First-principles data

1. KLiS (space group P4/nmm): r2SCAN ω_max(Γ) without LO-TO splitting 408 cm⁻¹, scattering efficiency S of the strongest band at Raman shifts from 700 to 1400 cm⁻¹ 0.0 10⁻⁹ per cm and steradian, Raman efficiency summed over all non-longitudinal modes between 700 and 1400 cm⁻¹ 0.0 10⁻⁹ per cm and steradian
2. Sc3Au4Al7 (space group C2/m): r2SCAN ω_max(Γ) without LO-TO splitting 358 cm⁻¹, minimum optical vibrational frequency 62 cm⁻¹, in-phase vibration frequency of Sc and its periodic replicas 174.6 cm⁻¹
3. K2GeH6 (space group Fm-3m): r2SCAN+rVV10 ω_max(Γ) without LO-TO splitting 1702 cm⁻¹, Raman shift of the strongest line from 120 to 400 cm⁻¹ 133 cm⁻¹, scattering efficiency S of the strongest band at Raman shifts from 120 to 400 cm⁻¹ 40.2 10⁻⁹ per cm and steradian, Raman area ratio A_peak/A_total (strongest peak within 120–400 cm⁻¹ over full spectrum) 2 %, Raman efficiency summed over all non-longitudinal modes between 120 and 400 cm⁻¹ 40.2 10⁻⁹ per cm and steradian
4. Bi3AsTe6 (space group R3m): r2SCAN+rVV10 ω_max(Γ) without LO-TO splitting 175 cm⁻¹
5. ximengite (bismuth orthophosphate): r2SCAN ω_max(Γ) without LO-TO splitting 1077 cm⁻¹, strongest IR line intensity at 770–1250 cm⁻¹ normalized to the sum over the entire spectrum 38 %, maximum IR mode intensity (770–1250 cm⁻¹) 2301 km/mol per formula unit, volume-normalised total infrared band strength in the range 770–1250 cm⁻¹ 44.65 km/mol per Å³, frequency of the strongest IR mode between 770 and 1250 cm⁻¹ 978 cm⁻¹ [experiment: BiPO4 (P21/c): highest zone-centre phonon = 1076 cm⁻¹ (FTIR of powder)]
6. Li2SrZn2Si2 (space group R-3m): r2SCAN ω_max(Γ) without LO-TO splitting 360 cm⁻¹, minimum optical vibrational frequency 81 cm⁻¹, in-phase vibration frequency of Sr and its periodic replicas 102.7 cm⁻¹
7. Li4Mn3Ti2O10 (space group P-1): r2SCAN+U ω_max(Γ) without LO-TO splitting 725 cm⁻¹, strength of the most intense infrared absorption line normalised to the summed strength of all lines 13 %, IR intensity of the strongest mode 2232 km/mol per formula unit, volume-normalized sum of all IR mode intensities 91.45 km/mol per Å³
8. Sc3Zr5N8 (space group R-3m): r2SCAN ω_max(Γ) without LO-TO splitting 554 cm⁻¹, minimum optical vibrational frequency 170 cm⁻¹, phonon ω_rms 382 cm⁻¹
9. Ag2MnSiSe4 (space group Pmn2_1): r2SCAN ω_max(Γ) without LO-TO splitting 420 cm⁻¹, strength of the most intense infrared absorption line normalised to the summed strength of all lines 23 %, IR intensity of the strongest mode 368 km/mol per formula unit, volume-normalized sum of all IR mode intensities 8.04 km/mol per Å³, wavenumber of the most intense infrared absorption band 382 cm⁻¹
10. barium pyroarsenate (Ba2As2O7) (space group P-1): r2SCAN ω_max(Γ) without LO-TO splitting 902 cm⁻¹, scattering efficiency S of the strongest band at Raman shifts from 120 to 400 cm⁻¹ 22.5 10⁻⁹ per cm and steradian, Raman area ratio A_peak/A_total (strongest peak within 120–400 cm⁻¹ over full spectrum) 5 %, Raman efficiency summed over all non-longitudinal modes between 120 and 400 cm⁻¹ 172.1 10⁻⁹ per cm and steradian
11. Sm3GaO6 (space group Cmc2_1): r2SCAN ω_max(Γ) without LO-TO splitting 661 cm⁻¹, scattering efficiency S of the strongest band at Raman shifts from 120 to 400 cm⁻¹ 17.2 10⁻⁹ per cm and steradian, Raman area ratio A_peak/A_total (strongest peak within 120–400 cm⁻¹ over full spectrum) 5 %, Raman efficiency summed over all non-longitudinal modes between 120 and 400 cm⁻¹ 166.4 10⁻⁹ per cm and steradian
12. Ba2Cu(PO4)2 (space group C2/m): r2SCAN+U ω_max(Γ) without LO-TO splitting 1110 cm⁻¹, strength of the most intense infrared absorption line normalised to the summed strength of all lines 29 %, IR intensity of the strongest mode 2143 km/mol per formula unit, volume-normalized sum of all IR mode intensities 35.75 km/mol per Å³, wavenumber of the most intense infrared absorption band 935 cm⁻¹
13. Ba(BrO3)2 (space group Fdd2): r2SCAN ω_max(Γ) without LO-TO splitting 839 cm⁻¹, strongest IR line intensity at 770–1250 cm⁻¹ normalized to the sum over the entire spectrum 16 %, maximum IR mode intensity (770–1250 cm⁻¹) 496 km/mol per formula unit, volume-normalised total infrared band strength in the range 770–1250 cm⁻¹ 8.18 km/mol per Å³, frequency of the strongest IR mode between 770 and 1250 cm⁻¹ 788 cm⁻¹
14. ZnInGaTe4 (space group I-4): r2SCAN+rVV10 ω_max(Γ) without LO-TO splitting 211 cm⁻¹, Raman shift of the strongest line from 120 to 400 cm⁻¹ 129 cm⁻¹, scattering efficiency S of the strongest band at Raman shifts from 120 to 400 cm⁻¹ 3422.8 10⁻⁹ per cm and steradian, Raman area ratio A_peak/A_total (strongest peak within 120–400 cm⁻¹ over full spectrum) 13 %, Raman efficiency summed over all non-longitudinal modes between 120 and 400 cm⁻¹ 6929.9 10⁻⁹ per cm and steradian
15. YAgCr2O8 (space group I-4): r2SCAN ω_max(Γ) without LO-TO splitting 907 cm⁻¹, strength of the most intense infrared absorption line normalised to the summed strength of all lines 50 %, IR intensity of the strongest mode 4781 km/mol per formula unit, volume-normalized sum of all IR mode intensities 66.90 km/mol per Å³, wavenumber of the most intense infrared absorption band 858 cm⁻¹
16. YGa4 (space group Imma): r2SCAN ω_max(Γ) without LO-TO splitting 207 cm⁻¹, minimum optical vibrational frequency 59 cm⁻¹, in-phase vibration frequency of Y and its periodic replicas 142 cm⁻¹